{"formula": "(110) NbNO surface", "sg": "I41md, #109", "case": "7.0 Å thick", "xc": "HSE06@PBE", "calculated minimum direct energy gap [eV]": 3.355, "observed": "NbNO (P21/c): optical gap 2.1 eV (at an unstated temperature, on a film)"}